Formula; Space group; Case; Theory; Result; measured
monoclinic Ca2UO5; P21/c; -; HSE06 with spin-orbit coupling where it matters, at 300 K; HSE06 hole DOS mass 8.48 m₀; -
MnTi2S6; P-3m1; -; r2SCAN; B_0 30 GPa; -
cubic Cs2MnFe(CN)6; Fm-3m; -; r2SCAN; "site magnetic moment (max.) 4.22 μB; saturation magnetization 0.20 T; energetic preference for ferromagnetism over the lowest-lying alternative ordering 1 meV per magnetic atom"; -
Bi7Ti4NbO21; C2; -; r2SCAN+rVV10; "mass density 8.18 g/cc; decomposition energy ΔE_d (compound minus competing phases) 0 meV/atom; cohesive energy E_c 5.47 eV atom⁻¹"; -
Pd2SeS; P42; -; r2SCAN; volume per atom 18.8 Å3/atom; -
monoclinic La3B2N3; P2/m; -; r2SCAN; volume per atom 15.8 Å3/atom; -
cubic RhSbTe; P213; -; HSE06; calculated energy band gap 0.75 eV; -
tetragonal Ag2BeSnS4; I-42m; -; r2SCAN; "mass density 4.63 g/cc; decomposition energy ΔE_d (compound minus competing phases) 36 meV/atom; cohesive energy E_c 3.57 eV atom⁻¹"; -
tetragonal CaGaN; P4/nmm; -; r2SCAN; formation enthalpy -0.86 eV atom⁻¹; -
SrPd2Zn2; I4/mmm; (101) surface; r2SCAN; work function φ 3.12 eV; -
tetragonal CdBeS2; I-42d; -; perturbation theory (r2SCAN); ε_inf specified in the AMSET settings 5.4; -
BaCr2O4; Pmmn; -; r2SCAN+U; "G 51 GPa; modulus of elasticity in tension 135 GPa"; -
hexagonal HfVB4; P6/mmm; -; r2SCAN; "mass density 8.55 g/cc; decomposition energy ΔE_d (compound minus competing phases) 41 meV/atom; cohesive energy E_c 6.85 eV atom⁻¹; total DOS at the Fermi energy 0.30 per eV per atom"; -
cubic InP; F-43m; temperature: 300, grain: 20; Boltzmann equation in PET-MAD, on a structure that the potential relaxed and DFT didn't; "directionally averaged lattice contribution to the thermal conductivity at room temperature (MLFF + BTE) 68.08 W/m-K; maximum directional lattice thermal conductivity κ_lat at room temperature (BTE with MLIP force constants) 68.08 W/m-K; lattice thermal conductivity along the least conductive direction at room temperature (BTE, machine-learned potential) 68.08 W/m-K; ratio of maximum to minimum directional lattice thermal conductivity at room temperature from the Boltzmann transport equation with a machine learning interatomic potential 1.00; MLIP-BTE average κ_lat at room temperature with no isotope scattering 68.66 W/m-K; phonon ⟨Γ/ω⟩ at room temperature (MLIP, BTE) 0.28 %"; thermal conductivity 68 W/(m K) (cubic, 300 K)
hexagonal SnTa3S6 (0001) surface; P63/mcm; -; r2SCAN; E_surf 0.17 J/m²; -
triclinic Na3BiO(OH)4·2H2O; P-1; -; r2SCAN+rVV10; B_0 34 GPa; -
tetragonal NaLaNb4O12 (001) surface; I4/mmm; -; r2SCAN+rVV10; ionization potential (IP) 8.25 eV; -
MgSb2Se4; C2/m; temperature: 300; HSE06+D3; "lattice thermal conductivity along the most conductive direction at room temperature from the Boltzmann transport equation with HSE06 3.28 W/m-K; average lattice thermal conductivity without isotope scattering at room temperature from the Boltzmann transport equation using HSE06 1.90 W/m-K; Γ_4ph/Γ_total of heat-carrying modes (300 K, BTE, HSE06) 5.8 %; phonon mean-free-path at a normalised accumulated thermal conductivity of 0.5 at room temperature (Peierls–Boltzmann equation, HSE06) 16.2 nm; a-axis lattice thermal conductivity at room temperature (BTE, HSE06) 1.56 W/m-K; κ_ph,b (300 K, HSE06 BTE) 3.28 W/m-K"; -
tetragonal LiBeAs; P4/nmm; -; r2SCANh; "clamped-ion dielectric permittivity ε(∞) 7.84; min ω_opt(Γ) 123 1/cm; top of the phonon spectrum at Γ with the LO–TO correction applied 576 1/cm"; -
tetragonal Cd2SnGeP4 (102) surface; I-4; -; r2SCAN; E_surf 0.74 J/m²; -
antipolar orthorhombic ZrO2; -; -; r2SCAN+rVV10; volume per atom 11.2 Å3/atom; ZrO2 (P21/c): volume 11.88 Å³/atom (diffraction)
CuHg2InSe4; I-42m; -; r2SCAN+rVV10; formation enthalpy -0.39 eV atom⁻¹; -
alpha-V2O5; Pmmn; -; Boltzmann equation in the hybrid HSE06+D3; "lattice thermal conductivity anisotropy ratio κ_max/κ_min at room temperature (BTE, HSE06) 3.90; HSE06 coherence fraction κ_C/(κ_P + κ_C) at room temperature 5.21 %; mean relative phonon linewidth at room temperature (HSE06) 2.3 %; smallest eigenvalue of κ_lat (HSE06, phonon BTE, T = 300 K) 2.69 W/m-K; HSE06-BTE ⟨κ_l⟩ at room temperature 6.53 W/m-K"; thermal conductivity 4.4 W/(m K) (298 K)
trigonal Li2Ca3Zn2P4; P-3m1; -; r2SCAN+rVV10; volume per atom 18.9 Å3/atom; -